* Zr5W in C2/m: DFT (PBEsol) Debye temperature from elastic constants 265.1 K
* SrSnTeO6 in P312: vdW-DF2 Debye temperature from elastic constants 386.0 K
* RbLuTe2 in R-3m: DFT (PBEsol) Debye temperature from elastic constants 177.4 K
* CrW3Si8 in C222: SevenNet-l3i5 (machine-learned potential) Debye temperature from elastic constants 407.6 K
* Nb5Cr in Cmmm: DFT (PBEsol) Debye temperature from elastic constants 259.1 K
* InPbSb2 in R-3m: DFT (PBEsol) Debye temperature from elastic constants 168.0 K
* SrZnO2 in P3121: vdW-DF-cx Debye temperature from elastic constants 305.7 K
* ordered Rb0.8Na0.2H in R-3m: HSE06 hybrid DFT Debye temperature from elastic constants 180.7 K
* BaPtInSn2 in Imm2: HSE06 hybrid DFT Debye temperature from elastic constants 196.7 K
* Rh2NiAl in P4/mmm: DFT (PBEsol) Debye temperature from elastic constants 437.0 K
* TiV2 in I4/mmm: DFT (PBEsol) Debye temperature from elastic constants 358.4 K
* LaGa3 in Pmmn: DFT (PBEsol) Debye temperature from elastic constants 257.1 K
* IrPtAl4 in C2/m: HSE06 hybrid DFT Debye temperature from elastic constants 427.4 K
* Cd4SSe2Te in P-4m2: DFT-LDA Debye temperature from elastic constants 186.2 K
* Al3BN2P2 in P-4m2: DFT (PBEsol) Debye temperature from elastic constants 789.3 K
* Hf5ZrGa2N2 in Amm2: DFT (PBEsol) Debye temperature from elastic constants 384.6 K
* KCdP in P63/mmc: PBEsol+D3(BJ) Debye temperature from elastic constants 285.4 K
* BaCuBiSe3 in P21/m: DFT (PBEsol) Debye temperature from elastic constants 207.5 K
* Na2SrSiO4 in I-42m: SOGGA11 (remark: doubtful: it relaxed to a cell whose proportions differ from the given one's by over 8%) Debye temperature from elastic constants 333.5 K
* Na2TlTaSe4 in I-42m: DFT (PBEsol) Debye temperature from elastic constants 111.1 K
* ordered Ga0.5Al0.5P in Pmm2: PET-OMAD-S (machine-learned potential) Debye temperature from elastic constants 444.9 K
* Sc3Se2S2 in C2/m: HSE06 hybrid DFT Debye temperature from elastic constants 404.8 K
* WP2 in C2/m: r2SCAN meta-GGA Debye temperature from elastic constants 498.1 K [lab value: WP2 (orthorhombic Cmc2_1, Cmc21): Debye temperature = 564 K (single crystal, calorimetric, heat capacity)]
* CsK3Zn2Se4 in Cm: DFT (PBEsol) Debye temperature from elastic constants 164.4 K